Simulation summary

MgZnO2 in Pmc2_1
functional: PBE+D2
computed band gap: 2.2 eV
experiment: MgZnO2 (alloy, P63mc): band gap = 4.5 eV (film)